Simulation summary

NaCl-type CdS; PBEsol; modulus of rigidity (Hill average) 38.21 GPa; VRH-averaged elastic modulus E 99.74 GPa; elastic constant C11 145.2 GPa; elastic constant C12 55.35 GPa; elastic constant C44 34.28 GPa; isotropic Poisson ratio (VRH) 0.305; vs expt.: CdS (P63mc): Young's modulus = 42 GPa, Poisson's ratio = 0.364 (isotropic average of measured elastic constants); CdS (hexagonal, P63mc): shear modulus = 15 GPa (polycrystal, 293 K)
CuZn5O6 (P3m1, #156); SevenNet-l3i5 (machine-learned potential); modulus of rigidity (Hill average) 29.28 GPa; VRH-averaged elastic modulus E 81.55 GPa; elastic constant C11 177.6 GPa; elastic constant C12 117.9 GPa; elastic constant C13 96.16 GPa; elastic constant C33 166.2 GPa